First-principles data

| Compound | Symmetry | System | measured | Method | Result |
|---|---|---|---|---|---|
| BiSbSeTe2 | - | sheet, +3.2% uniaxial strain in its plane, at right angles to a shortest lattice vector | - | r2SCAN | directional harmonic mean hole mass ⟨1/mh*⟩⁻¹ 0.496 m0 |
| delta-WN | P-6m2 | - | volume = 10.23 Å³/atom (diffraction) | PBE | cell volume per atom 10.3 A^3/atom |
| AlB3N3P | P3m1 | - | - | PBE+D3(BJ) | formation enthalpy -0.18 eV atom⁻¹ |
| GeSiP2 | P3m1 | - | - | r2SCAN+rVV10 | formation enthalpy -0.06 eV atom⁻¹ |